compound	symmetry	system	theory	remark	volume [Å³/atom]	observed
CaMgF4	#36	under 4 GPa	PET-OMat-S+D3(BJ) (machine-learned potential)	-	12.0	-
Ti8C5	#166	-	PET-OMat-S (machine-learned potential)	-	12.4	-
VMoN2	P-6m2	+2% biaxial strain in the (0001) plane	PBE	-	9.7	-
Sr2SO5	C2/m	-	MACE-MPA-0 (machine-learned potential)	-	16.2	-
HgSnSeTe	Ima2	-	PBE	-	29.9	-
PbZnS2	#156	-	revPBE	-	28.5	-
TaVSe2	#166	-	LDA	doubtful	15.8	-
Ta2CP	#194	-	LAK	-	13.8	-
La2HgSnO6	#148	-	PBE	-	15.5	-
AlBN2	#187	under 4.5 GPa	PBE+D3	-	11.1	-
PbCdSSe	P63mc	-	LDA	-	27.1	-
cubic perovskite PbSnO3	#221	-	PBE	-	14.0	PbSnO3 (Fd-3m): volume 15.39 Å³/atom (diffraction)
ordered Sn0.4Si0.6	#8	-	PBEsol	-	25.3	-
ordered Cd0.5Zn0.5CS3	#148	-	PBE	-	19.2	-
Pb2ZrSnO6	#123	-	PBE	-	14.4	-
SnReSe4	#187	-	PBE+D3(BJ)	-	22.3	-